DFT results

Task: estimate the r2SCAN result for WPt₃ in R3̄m.
Answer: atomic volume 15.4 Å^3/atom

Q: What does LDA give for Cu (under uniaxial strain of -1.5% in the [001] direction)?
A: The atomic volume is 10.9 Å^3/atom.
As measured, unstrained Cu (Fm-3m) has a volume of 11.50 Å³/atom (diffraction).

Q: What does r2SCAN+D3(BJ)-ATM give for C₂H₆N₁₀S₂ in P1̄ (1.5 GPa)?
A: The atomic volume is 9.9 Å^3/atom.

Task: estimate the SCAN result for Sc₃Sn in Pm3̄m.
Answer: atomic volume 22.7 Å^3/atom

Task: estimate the PBEsol result for Ba4SnH10 in I4/m.
Answer: atomic volume 18.5 Å^3/atom

Task: estimate the EAM (force field) result for Ag.
Answer: atomic volume 17.1 Å^3/atom
As measured, it has a volume of 16.87 Å³/atom (diffraction).

Q: What does PBEsol give for IrPTe in P2₁/c?
A: The atomic volume is 19.0 Å^3/atom.

Q: What does rVV10 give for FeIr6Cu in P4/mmm (-2.4% uniaxial strain along [110])?
A: The atomic volume is 14.2 Å^3/atom.

Task: estimate the OFR2 result for Nb₅Mo₃ in P4/mmm (20 GPa).
Answer: atomic volume 15.4 Å^3/atom

Q: What does PET-OMat-S (machine-learned potential) give for YIr₂Ge₂ in P4/nmm?
A: The atomic volume is 18.1 Å^3/atom.

Q: What does PBEsol give for InAlO2 in Cm (remark: doubtful: it relaxed to a cell whose proportions differ from the given one's by over 8%)?
A: The atomic volume is 16.5 Å^3/atom.

Q: What does r2SCAN give for Na₂CuSnCl₆ in R3?
A: The atomic volume is 23.8 Å^3/atom.